Calculated properties

When rock-salt lanthanum nitride is calculated with TASK, the calculated energy difference ΔEg between the smallest direct and fundamental band gaps in TASK is 0.00 eV.
We ran r2SCAN on GaGeNbO6 (No. 82) and found that its density is 5.92 g/cm^3, its decomposition energy (negative if stable) is 71 meV/atom and its energy of cohesion is 5.60 eV per atom.
When K4NaAlP2 (No. 72) is calculated with r2SCAN, the enthalpy of formation is -0.48 eV per atom.
We ran r2SCAN+rVV10 on Cs3SbTe4 (No. 62) and found that its calculated band gap Eg is 1.05 eV.
When chalcopyrite CdSiAs2 (I-42d) (temperature: 300, grain: 50) is calculated with Boltzmann equation in PET-MAD, on a structure that the potential relaxed and DFT didn't, the average lattice thermal conductivity at 300 K from the Boltzmann transport equation with a machine-learned potential is 8.66 W m-1 K-1, the MLIP-BTE lattice thermal conductivity κL in the best-conducting direction at 300 K is 8.83 W m-1 K-1, the lowest directional lattice thermal conductivity at 300 K from the Boltzmann transport equation with a machine-learning interatomic potential is 8.31 W m-1 K-1, the lattice thermal conductivity anisotropy ratio κ_max/κ_min at 300 K (BTE, machine-learned potential) is 1.06, the orientation-averaged phonon thermal conductivity at 300 K excluding phonon-isotope scattering (BTE with MLIP force constants) is 8.79 W m-1 K-1 and the average phonon linewidth as a percentage of frequency at 300 K from a BTE calculation with a machine learning potential (MLP) is 0.90 %.
When Ba7Hf(BO3)6 (R-3) is calculated with r2SCAN, the shear modulus G is 31 GPa and the E is 78 GPa.
We ran Meep, on r2SCAN on low-temperature LaIr2Si2 and found that its dense-line contrast of the mask is 95.9 % and its best focus (BF) difference between two pitches on the photomask is 6.1 nm.
We ran r2SCAN+rVV10, without spin-orbit coupling, averaged at 300 K, over all directions on GeSiAs2 (R3m) and found that its direction-averaged hole mass is 0.27 m_0.
We ran r2SCAN+rVV10 on the digallium pentatelluride (010) surface (No. 58) (remark: may be polar) and found that its γ_surf is 0.68 J/m2.
When the FeSi3 (10-1) surface (No. 11) (no spin) is calculated with r2SCAN, the γ_surf is 1.59 J/m2.
As measured, CdTiO3 (Pna21) has a volume of 11.03 Å³/atom (diffraction). When perovskite cadmium titanium oxide (No. 62) is calculated with HSE06, the volume is 10.9 Å^3/atom.
We ran r2SCAN on Sc4As3Se (Cmmm) and found that its volume is 20.4 Å^3/atom.
When Sc3Si2Se (No. 59) is calculated with r2SCAN, the enthalpy of formation is -1.20 eV per atom.
When the Pd4BH3 (010) surface (No. 55) is calculated with r2SCAN, the γ_surf is 0.80 J/m2.
When LiB6C8N6 (No. 25) is calculated with optB86b-vdW, the volume is 8.5 Å^3/atom.
When Al2WN3 (No. 139) is calculated with r2SCAN, the bulk modulus is 281 GPa.
When Ti2AlC (No. 166) is calculated with r2SCAN, the enthalpy of formation is -0.71 eV per atom.
We ran Meep, on r2SCAN on TaPt2 (No. 63) (gap: HSE06, wavelength: 365, period: 100, width: 30, height: 150) and found that its wire-grid polarizer extinction ratio at 365 nm is 50.6 dB and its optical transmission through the wire-grid polarizer (WGP) at 365 nm is 54 %.
When Fe3Al4Si (No. 123) is calculated with r2SCAN, the highest magnetic moment on any atom is 0.48 Bohr magnetons, the magnetization is 0.00 T and the E(lowest non-FM order) − E(FM) is -123 meV per magnetic atom.
When AgCuGa2O4 (P-6m2) is calculated with r2SCAN, the volume is 11.5 Å^3/atom.
When BaSn2 (No. 164) is calculated with HSEsol, the calculated band gap Eg is 0.00 eV.
We ran r2SCAN+rVV10 on MgIn2 (No. 129) and found that its density is 5.83 g/cm^3, its decomposition energy (negative if stable) is 67 meV/atom, its energy of cohesion is 2.41 eV per atom and its total density of states (TDOS) at EF is 0.43 per eV per atom.
As measured, CuGaTeSe (I-42d) has a band gap of 1.4 eV (film, optical transmittance and reflectance). We ran HSE06 on CuGaTeSe (No. 25) and found that its calculated band gap Eg is 0.36 eV.
We ran r2SCANh on lutetium tungstate (No. 230) and found that its enthalpy of formation is -2.77 eV per atom.